Crystal, Symmetry, Case, Functional, Remark, Result, lab value
Sc2SbAsO6, "R3m, #160", "biaxial ε∥ = +0.8%, (10-10) plane", HSE06, -, unit cell dimension c 15.30 Å; ρ 4.279 g cm⁻³; mean nearest-neighbour (NN) spacing 1.923 Å; minimum first-shell distance around Sb 1.988 Å; longest Sb bond length in the first coordination shell 1.988 Å; (10-10) out-of-plane strain -0.634 %, -
Al2O3 (aluminum(III) oxide), "Pnma, #62", -, r2SCAN, doubtful: two programs disagree under PBEsol, unit cell dimension c 14.24 Å, -
Au3BiS4, I-42m, -, r2SCAN, doubtful: two programs disagree under PBEsol, unit cell dimension c 11.48 Å, -
SO2Cl2 (sulfuryl dichloride), "Fdd2, #43", under 4 GPa, r²SCAN+D3(BJ), doubtful, unit cell dimension c 5.566 Å, -
BaHfV2O8, P-3m1, +2% biaxial strain in the (10-10) plane, r2SCAN, -, unit cell dimension c 7.438 Å; ρ 4.451 g cm⁻³; mean nearest-neighbour (NN) spacing 1.824 Å; minimum first-shell distance around Ba 2.876 Å; longest Ba bond length in the first coordination shell 2.936 Å; (10-10) out-of-plane strain -1.700 %, -
In3NAs2, "P3m1, #156", "biaxial ε∥ = +1%, (10-10) plane", r2SCAN, -, unit cell dimension c 10.17 Å; ρ 5.835 g cm⁻³; mean nearest-neighbour (NN) spacing 2.407 Å; minimum first-shell distance around In 2.170 Å; longest In bond length in the first coordination shell 2.662 Å; (10-10) out-of-plane strain -0.974 %, -
MgCN2 (magnesium carbodiimide), "R-3m, #166", -2.4% [11-20] uniaxial strain, HSE06, -, unit cell dimension c 14.14 Å; ρ 2.490 g cm⁻³; mean nearest-neighbour (NN) spacing 1.460 Å; minimum first-shell distance around N 1.221 Å; longest N bond length in the first coordination shell 1.221 Å; mean lateral strain ε_lat 0.479 %, "unstrained MgCN2 (R-3m): a = 3.273, c = 14.128 Å (powder X-ray diffraction)"
NaH2N, "P-42_1m, #113", "biaxial ε∥ = -1%, (001) plane", HSE06+D3, doubtful: two programs disagree under rVV10, unit cell dimension c 4.166 Å, -